Formula & Space group & System & Functional & Calculated max. energy gap near EF [eV] & Calculated E_gap (HOMO-LUMO) [eV] & observed \\
\hline
half-Heusler ScPtSb & F-43m & - & r²SCAN & 0.753 & 0.753 & - \\
O3 Rb2 Sn2 & R-3m & substitutional Ca on the Rb site (Ca_Rb) (site 1 of 2), site fraction 1/8 & GGA-PBE & 1.291 & 0.000 & - \\
Ge4STe3 & Pm & - & mBJ & 0.291 & 0.291 & - \\
Mg3PAs & Pm & - & GGA-PBEsol & 1.177 & 1.177 & - \\
Ba3HfZr2O9 & P4/mmm & K substituting for Ba (site 1 of 2), 1 in 6 & GGA-PBE & 3.302 & 0.000 & - \\
Ge3Si3N8 & Pm & S substituting for N (site 3 of 8), 1 in 16 & LDA & 1.755 & 0.000 & - \\
Cd2SSe & P3m1 & under -2.4% of biaxial strain in the (0001) plane & r2SCAN0 & 2.493 & 2.493 & - \\
ordered Mg0.6Zn0.4O & I4/mmm & - & LDA & 2.347 & 2.347 & - \\
tetragonal rutile SnO2 & - & - & r²SCAN & 1.682 & 1.682 & band gap 3.6 eV (n-type) \\
alpha-Si3N4 & - & - & HSE & 6.099 & 6.099 & optical gap 5.6 eV (powder, diffuse reflectance edge) \\
Cd1 Mg2 Te4 Zn1 & P3m1 & neutral Zn-on-Cd antisite (Zn_Cd), 32-site supercell & HSE06@PBE & 1.891 & 1.891 & - \\
K2 Nb1 O6 Ta1 & C2 & - & GGA-PBE & 1.849 & 1.849 & KTa0.5Nb0.5O3 (alloy): band gap 3.6 eV \\